Calculated properties

| crystal | space group | case | theory | remark | calculated energy band gap [eV] | experiment |
|---|---|---|---|---|---|---|
| C₆H₅NSe₃ | P2₁/m, No. 11 | under an applied pressure of 1 GPa | HSE06+D3(BJ) | - | 1.24 | - |
| AlB2N2As | Imm2 | - | hybrid DFT (HSE06) | - | 0.00 | - |
| SnZn₃CdO₆ | R3m, No. 160 | - | hybrid DFT (HSE06) | - | 1.31 | - |
| CoPt3Mn4 | C2/m | - | HSEsol | not the ground state | 0.00 | - |
| Li4CdN2 | C2/m | +1.2% biaxial strain in the (0001) plane | MN15-L | - | 0.96 | - |
| AlBrI₂ | P1̄, No. 2 | - | SCAN0 | - | 5.21 | - |
| TaTi₅Sb₂ | P4̄m2, No. 115 | uniaxial [001] strain of -2% | PBEsol+DMFT | - | 0.00 | - |
| MgCd2Hg2S5 | C2/m | - | DFT-PBEsol | - | 0.00 | - |
| GaCo₅ | Cmmm, No. 65 | moments aligned ferromagnetically | DFT-PBEsol | - | 0.00 | - |
| Ba2Cu2ZnO2S2 | I4/mmm | - | hybrid DFT (HSE06) | - | 2.00 | - |
| C11b AlCr₂ | I4/mmm, No. 139 | uniaxial [100] strain of +2% | HSE12 | - | 0.00 | - |
| LaOBr | P4/nmm, No. 129 | using the YOBr cell parameters | HSE06+D3 | - | 5.02 | unstrained LaOBr (P4/nmm): band gap = 5.35 eV (powder, diffuse reflectance) |
| Na4SnP2 | R-3m | - | HSE12 | - | 0.00 | - |
| K2MgCl2I2 | I4/mmm | at 1.5 GPa | DFT (r2SCAN) | - | 4.50 | - |
| ordered YGa₂Sc₀.₅Al₀.₅N₄ | Amm2, No. 38 | uniaxial [001] strain of -1% | DD-r2SCANH | - | 2.94 | - |
| SnMnSe₄ | P2/m, No. 10 | two-up, two-down spin sequence | HISS | - | 0.00 | - |